According to LDA (VWN), 1T'-molybdenum ditelluride has a mean density of states in a window of roughly ±0.4 eV centred on E$_F$ of 0.371 states/eV per atom.

At the PBEsol level, zinc-blende cadmium sulfide (F$\bar{4}$3m) ([001] axis strained uniaxially by +1.5%) shows an average volume per atom of 25 Å³ per atom. Experimentally, unstrained CdS (F-43m) has a volume of 24.81 Å³/atom (diffraction).

At the vdW-DF2 level, Hf$_2$N$_5$VZr$_2$ (R$\bar{3}$m) shows an E$_{form}$ of -1.7 eV/atom.

According to PBE, HZO (P$\bar{4}$m2) (biaxially strained by -1.5% in the (001) plane) (remark: without LO-TO splitting) has a highest phonon wavenumber at q = 0 (without LO–TO splitting) of 672 cm^-1.

At the PBEsol+U level, O$_4$SiSn (F$\bar{4}$3m) (remark: without LO-TO splitting) shows a highest phonon wavenumber at q = 0 (without LO–TO splitting) of 1080 cm^-1.

According to PBEsol, silver metagermanate (Pmmn) has a Hill shear modulus of 26.27 GPa, a Hill-averaged Young's modulus of 72.62 GPa, a ν$_H$ of 0.382, a longitudinal wave velocity of the polycrystalline aggregate of 4.470 km s⁻¹, a polycrystalline transverse sound velocity of 1.952 km s⁻¹ and a Debye temperature Θ$_D$ from the average sound velocity of 275.6 K.

At the r²SCAN+D3(BJ)-ATM level, stishovite (SiO2) (P42/mnm) shows an incompressibility of 316 GPa. As measured, it has a bulk modulus of 298 GPa (rutile, 300 K).

At the rVV10 level, C$_3$Pt$_2$Si$_3$Sn$_2$ (P3m1) (+2.4% equibiaxial strain in (11$\bar{2}$0), other strain components zero) (remark: doubtful) shows a strain energy of 17.71 meV per atom.

At the PET-OMAD-S (machine-learned potential) level, zinc-blende ZnTe (biaxially strained by -0.8% in the (001) plane) shows a strain energy of 0.742 meV per atom and an average in-plane normal stress (+ tensile, − compressive) of -0.530 GPa.

At the LDA level, Hf$_3$InN$_4$ (Pm$\bar{3}$m) shows a mean density of states in a window of roughly ±0.2 eV centred on E$_F$ of 0.274 states/eV per atom.

According to r²SCAN+D3(BJ), I$_6$PbSn (R3) ([11$\bar{2}$0] axis strained uniaxially by -1.6%) has a m$_e$* of 0.85 m_e.

According to LDA, δ-molybdenum mononitride (P6$_3$mc) (remark: doubtful: it includes the strain energy of another functional's geometry) has an E$_{form}$ of -1.0 eV/atom. Measurements on MoN (phase not stated) find a formation enthalpy of -70 kJ/mol, or -0.363 eV/atom.

According to rigid-ion Morse (force field), zirconium germanate (Cmmm) (external pressure of 1.5 GPa) has an average volume per atom of 11 Å³ per atom. In experiments on ZrGeO4 (I41/a) at ambient pressure, the volume is 10.41 Å³/atom (diffraction).

According to PBE, HfN$_6$Nb$_5$ (C2/m) (+1.5% [100] uniaxial strain, lateral dimensions fixed) has a mean density of states in a window of roughly ±0.4 eV centred on E$_F$ of 0.378 states/eV per atom, a strain energy of 3.628 meV per atom and a uniaxial stress σ (positive in tension) of 6.815 GPa.

According to LDA, YGe2NbO8 (I-4) has a calculated smallest valence-to-conduction band gap at the same k-point of 2.991 eV.

At the SevenNet-0 (machine-learned potential) level, molybdenum iron boride (P4/mbm) shows an average volume per atom of 11 Å³ per atom. In the lab, it shows a volume of 10.60 Å³/atom (diffraction).